How well do first-principles methods describe KMgF3 (Pm-3m)?

Lattice thermal conductivity at 300 K: calculated: Boltzmann equation in PET-MAD, on a structure that the potential relaxed and DFT didn't, by the Boltzmann equation in a learned potential 7.95 W/(m K) | expt.: 10 W/(m K) (thermal conductivity, 295 K)